Calculated properties

DFT-r2SCAN predicts that KCaIrH6 (space group F-43m) has a calculated smallest direct gap of 3.61 eV. DFT-HSE06 gives Tl2CaO2 (space group R-3m) a calculated smallest direct gap of 2.48 eV, a density of 7.96 g/cm3 and an energy above the lowest-energy combination of other phases of -14 meV/atom. DFT-HSE06 gives TeO₂ (space group P2₁/c, no. 14) a calculated smallest direct gap of 3.34 eV. Experimentally, TeO2 (alpha-TeO2 (paratellurite), P41212) has a smallest direct gap of 3.79 eV (powder, diffuse reflectance spectroscopy). DFT-HSE06 predicts that Cs₂KRhCl₆ (space group Fm-3m, no. 225) has a calculated smallest direct gap of 3.44 eV.